{"compound": "tetragonal AsCo4Ni4P3", "space_group": "I4mm", "system": "external pressure of 2.5 GPa", "method": "PET-OMAD-S (machine-learned potential)", "remark": "without LO-TO splitting", "highest-frequency Γ mode without LO–TO splitting [cm⁻¹]": 487}
{"compound": "tetragonal IrPd3Sc4", "space_group": "P4/mmm", "method": "PBEsol+SOC", "remark": "doubtful: it includes the strain energy of another functional's geometry", "formation energy from the elements [eV per atom]": -0.92}
{"compound": "MgGeSe2", "space_group": "P-3m1", "method": "GGA-PBEsol", "conduction-band effective mass [m_0]": 0.15}
{"compound": "tetragonal Au2MgSe4", "space_group": "I41/a", "method": "r²SCAN", "conduction-band effective mass [m_0]": 0.75}
{"compound": "tetragonal Fe6PbSi", "space_group": "P4/mmm", "method": "AM05", "calculated E_gap [eV]": 0.00}
{"compound": "hexagonal Al5Mn", "space_group": "P-62m", "system": "biaxially strained by +1% in the (0001) plane", "method": "GGA-PBEsol", "min. optical phonon freq. at Γ (imag. as negative) [cm⁻¹]": 170.3}
{"compound": "cubic W", "space_group": "Pm-3n", "system": "biaxially strained by -2.4% in the (110) plane", "expt.": "unstrained W (β, Pm-3n): band gap = 0 eV (a metal, no gap)", "method": "MS2", "calculated E_gap [eV]": 0.00}
{"compound": "monoclinic BiIn6Sb2SeTe2", "space_group": "C2/m", "method": "TPSS", "near-Fermi-level density of states (DOS, window half-width ≈ 0.4 eV) [states/eV per atom]": 0.382}
{"compound": "CsZnSb", "space_group": "P-6m2", "method": "GGA-PBEsol", "conduction-band effective mass [m_0]": 0.05}
{"compound": "trigonal Co9MoV2", "space_group": "P-3m1", "method": "WC", "remark": "doubtful: it includes the strain energy of another functional's geometry", "mixing energy relative to VCo3 and MoCo3 in the Pm-3m structure [meV per atom]": -1.001}
{"compound": "cubic Cu3V", "space_group": "Pm-3m", "method": "HISS", "elastic tensor component C44 [GPa]": 53.09, "largest on-site spin moment [Bohr magnetons]": 2.699, "Poisson's ratio (Hill)": 0.351, "isotropic aggregate VP [km s⁻¹]": 4.438, "vt (polycrystal) [km s⁻¹]": 2.124, "elastic Debye temperature θD [K]": 298.8}
{"compound": "rhombohedral Bi2O6SnSr", "space_group": "R3", "system": "external pressure of 4 GPa", "method": "r²SCAN", "calculated minimum direct band gap [eV]": 3.431}
{"compound": "Ti4V2C3", "space_group": "P31m", "method": "r²SCAN", "formation energy from the elements [eV per atom]": -0.66}
{"compound": "tetragonal AgGaMg2O4", "space_group": "I-42m", "system": "under +2.25% shear between [001] and [100]", "method": "HSE06", "calculated minimum direct band gap [eV]": 2.918, "E_strain [meV per atom]": 1.194, "τ [GPa]": 1.340}
{"compound": "tetragonal Ni2P2Zr", "space_group": "I4/mmm", "method": "MS-B86bl", "volume [A^3/atom]": 12.9}
{"compound": "Sr2Ir", "space_group": "Fm-3m", "method": "r²SCAN", "EPC constant λ": 0.437, "electron mean free path (EMFP) at 300 K [nm]": 4.518}
{"compound": "tetragonal AlZr2", "space_group": "I4/mcm", "method": "GGA-PBEsol", "min. optical phonon freq. at Γ (imag. as negative) [cm⁻¹]": 86.54}
{"compound": "corundum-type In2O3", "space_group": "R-3c", "system": "biaxially strained by -0.75% in the (11-20) plane", "expt.": "unstrained In2O3 (Ia-3): electronic permittivity = 3.95; unstrained In2O3 (cubic, Ia-3): refractive index = 2.093 (at 589 nm)", "method": "GGA-PBEsol", "remark": "doubtful", "average high-frequency dielectric constant": 5.120, "n∞ (orientational average)": 2.263}
{"compound": "trigonal Ag2BaSe2", "space_group": "P-3m1", "method": "vdW-DF2", "formation energy from the elements [eV per atom]": -0.96}
{"compound": "Cs2K2AuCl3", "space_group": "P4/mmm", "method": "N12-SX", "volume [A^3/atom]": 39.9}
{"compound": "rhombohedral AlSbTeZn", "space_group": "R3m", "method": "r²SCAN", "volume [A^3/atom]": 29.1}
{"compound": "Sr2Na2AsPO8", "space_group": "Amm2", "method": "r²SCAN+D3(BJ)", "conduction-band effective mass [m_0]": 0.49}
{"compound": "orthorhombic Nb2P3Ta", "space_group": "Imm2", "method": "GGA-PBEsol", "volume [A^3/atom]": 15.5}
{"compound": "rhombohedral InS", "space_group": "R-3m", "expt.": "InS (Pnnm): highest zone-centre phonon = 317.6 cm⁻¹ (single crystal, 300 K, Raman scattering)", "method": "r²SCAN+D3(BJ)", "remark": "without LO-TO splitting", "highest-frequency Γ mode without LO–TO splitting [cm⁻¹]": 298}
{"compound": "AuRhTe2", "space_group": "R-3m", "method": "r²SCAN", "elastic tensor component C33 [GPa]": 231.7, "elastic tensor component C44 [GPa]": 8.28, "Poisson's ratio (Hill)": 0.378, "isotropic aggregate VP [km s⁻¹]": 3.502, "vt (polycrystal) [km s⁻¹]": 1.552, "elastic Debye temperature θD [K]": 173.8}
{"compound": "KNaSrSn", "space_group": "F-43m", "method": "GGA-PBEsol", "min. optical phonon freq. at Γ (imag. as negative) [cm⁻¹]": 86.76}
{"compound": "tetragonal CoPtTaZn", "space_group": "I-4m2", "method": "GGA-PBEsol", "near-Fermi-level density of states (DOS, window half-width ≈ 0.2 eV) [states/eV per atom]": 0.409, "⟨vF⟩ [10⁵ m/s]": 2.444, "isotropic shear modulus μ (Hill approximation) [GPa]": 70.51, "E_VRH [GPa]": 192.4, "elastic tensor component C11 [GPa]": 265.2, "elastic tensor component C12 [GPa]": 231.1}
{"compound": "cubic Se4TaTl3", "space_group": "I-43m", "method": "r²SCAN", "min. optical phonon freq. at Γ (imag. as negative) [cm⁻¹]": 27.81}
{"compound": "rhombohedral Ge3Si2", "space_group": "R-3m", "system": "biaxially strained by +3% in the (0001) plane", "method": "r²SCAN", "E_strain [meV per atom]": 22.92, "avg. in-plane stress (+ = tension) [GPa]": 5.338}
{"compound": "TaW2NbP4", "space_group": "P-6m2", "method": "GGA-PBEsol", "near-Fermi-level density of states (DOS, window half-width ≈ 0.2 eV) [states/eV per atom]": 0.432, "isotropic shear modulus μ (Hill approximation) [GPa]": 142.1, "E_VRH [GPa]": 353.9, "elastic tensor component C11 [GPa]": 342.7, "elastic tensor component C12 [GPa]": 128.2, "elastic tensor component C13 [GPa]": 178.8}
{"compound": "tetragonal CuPt3", "space_group": "I4/mmm", "method": "r²SCAN", "near-Fermi-level density of states (DOS, window half-width ≈ 0.2 eV) [states/eV per atom]": 1.199, "⟨vF⟩ [10⁵ m/s]": 2.701}
{"compound": "orthorhombic Al3Ba2Sn", "space_group": "Pmm2", "method": "GGA-PBEsol", "formation energy from the elements [eV per atom]": -0.36}